First-principles data

At the r2SCAN+D3(BJ) level, monoclinic Si2HCl5 in P2_1/c (at 1.5 GPa) shows a calculated minimum direct band gap of 5.151 eV.
According to LAK, monoclinic Ca4Mg2As2BiSb in Cm has a calculated minimum direct band gap of 1.284 eV.
According to HSE06, orthorhombic NaAgSe in Cmme (on the lattice of NaAgS) has a calculated minimum direct band gap of 3.171 eV.
Experiment gives SrO (Fm-3m) a smallest direct gap of 5.79 eV (NaCl structure, 2 K, at X), a shear modulus of 59 GPa (rocksalt), a Young's modulus of 143 GPa (cubic, 293 K, polycrystal average from single-crystal data), a C11 of 170 GPa (rocksalt), a C44 of 55.6 GPa (rocksalt) and a transverse speed of sound of 3.423 km/s (rock salt, single crystal, 298 K, Hill average from single-crystal constants, ultrasonic pulse). According to HSE06, rock-salt strontium oxide in Fm-3m has a calculated minimum direct band gap of 4.882 eV, a G_Hill of 59.07 GPa, an E_Hill of 145.9 GPa, a C11 of 175.6 GPa, a C44 of 56.62 GPa and a transverse sound velocity v_t of the polycrystalline aggregate of 3.440 km/s.
At the PBEsol level, orthorhombic LiHTe in Pmc2_1 (+2.25% biaxial strain in the (100) plane) shows a calculated minimum direct band gap of 1.884 eV.
At the PBEsol level, Nb2SbO7F in Cmmm (-1.5% biaxial strain in the (001) plane) shows a calculated minimum direct band gap of 2.275 eV.
At the PBEsol level, rhombohedral Pb3Cd2Se5 in R-3m (on the lattice of Pb3Cd2S5) (remark: doubtful: the gap is so narrow that the bands may be crossed or inverted) shows a calculated minimum direct band gap of 0.374 eV.
As measured, unstrained LiO (P63/mmc) has an optical gap of 3.0 eV (powder, 295 K, UV/Vis diffuse reflectance). At the ωB97X level, Föppl-structure lithium peroxide (-1.5% biaxial strain in the (10-10) plane) shows a calculated minimum direct band gap of 10.24 eV, a strain energy per atom of 3.602 meV atom⁻¹ and an average in-plane stress (σ_xx + σ_yy)/2 (tensile > 0) of -2.922 GPa.
According to N12-SX, Sr3SnGe5P6 in Cm (on the lattice of Ca3SnGe5P6) (remark: doubtful: the gap is so narrow that the bands may be crossed or inverted) has a calculated minimum direct band gap of 0.528 eV.
According to vdW-DF-C09, monoclinic Ag5Se2Cl in C2/m (+0.8% biaxial strain in the (001) plane) has a calculated minimum direct band gap of 1.244 eV.
According to PBEsol, LiH3N3C3Se3Cl in R3m has a calculated minimum direct band gap of 1.246 eV.
When unstrained MgTe (F-43m) is measured, the band gap is 3.6 eV. According to SCAN0, NiAs-type magnesium telluride in P6_3/mmc (+1% uniaxial strain along [1-100], other dimensions held) has a calculated minimum direct band gap of 3.745 eV, a strain energy per atom of 0.609 meV atom⁻¹ and an applied uniaxial stress (σ > 0 for tension) of 0.849 GPa.
At the WC level, NaScRuH6 in F-43m shows a calculated minimum direct band gap of 2.525 eV.
At the HSE06 level, monoclinic HgBr3 in C2 shows a calculated minimum direct band gap of 3.159 eV and a directionally averaged hole effective mass (harmonic mean) of 1.789 m_0.
At the r2SCAN level, orthorhombic ordered Cs0.5Rb0.5CuS0.5Se0.5 in Amm2 shows a calculated minimum direct band gap of 1.742 eV.
According to HSE06, monoclinic Zn6S3SeTe2 in Cm has a calculated minimum direct band gap of 1.671 eV.
In experiments on Ba0.5Sr0.5TiO3 (alloy, Pm-3m), the smallest direct gap is 3.96 eV (film, optical transmittance). At the PBE0 level, tetragonal ordered Ba0.5Sr0.5TiO3 in P4/mmm shows a calculated minimum direct band gap of 4.134 eV.
According to HSE06, arsenopyrite-type rhodium diantimonide (-2.4% uniaxial strain along [100]) has a calculated minimum direct band gap of 0.366 eV.
At the PBE0 level, tetragonal Ag2InAsSe4 in I-4 (on the lattice of Ag2InAsTe4) shows a calculated minimum direct band gap of 2.364 eV.
According to DD-r2SCANH, monoclinic NbOBr2 (niobium oxide dibromide) in C2 has a calculated minimum direct band gap of 2.571 eV.
According to GW (G₀W₀@r2SCAN), rhombohedral Ba2BiBr in R-3m has a calculated minimum direct band gap of 1.956 eV.
At the r2SCAN+rVV10 level, triclinic C4H5NO4S in P-1 shows a calculated minimum direct band gap of 4.002 eV.
According to LDA, hexagonal SnC (tin carbide) in P6_3mc has a calculated minimum direct band gap of 0.977 eV.
At the PBEsol level, orthorhombic CaLaAgSSe2 in Cmcm shows a calculated minimum direct band gap of 1.685 eV.